crystal & symmetry & method & result & expt. \\
\hline
NpCo$_{2}$Ge$_{2}$ & I4/mmm & r2SCAN & plasma frequency 3.06 eV; rms Fermi velocity 3.40 ×10⁵ m/s; resistivity times mean free path 18.6 ×10⁻¹⁶ Ω m²; lowest plasma frequency 2.85 eV; highest plasma frequency 3.44 eV; resistivity times mean free path along best axis 15.2 ×10⁻¹⁶ Ω m² & - \\
Ni$_{2}$IrZn & Cm & r2SCAN & plasma frequency 3.74 eV; rms Fermi velocity 2.85 ×10⁵ m/s; resistivity times mean free path 11.4 ×10⁻¹⁶ Ω m²; lowest plasma frequency 2.53 eV; highest plasma frequency 4.85 eV; resistivity times mean free path along best axis 7.48 ×10⁻¹⁶ Ω m² & - \\
TaTe$_{2}$ & R$\bar{3}$m & r2SCAN+rVV10 & plasma frequency 3.96 eV; rms Fermi velocity 5.08 ×10⁵ m/s; resistivity times mean free path 16.5 ×10⁻¹⁶ Ω m²; lowest plasma frequency 1.98 eV; highest plasma frequency 4.64 eV; resistivity times mean free path along best axis 12.4 ×10⁻¹⁶ Ω m² & TaTe2 (C2/m): plasma energy 2.83 eV (in the basal plane, 300 K, ab-plane reflectance) \\
Ta$_{6}$NiRu & Pm$\bar{3}$ & r2SCAN & plasma frequency 3.45 eV; rms Fermi velocity 3.52 ×10⁵ m/s; resistivity times mean free path 15.8 ×10⁻¹⁶ Ω m² & - \\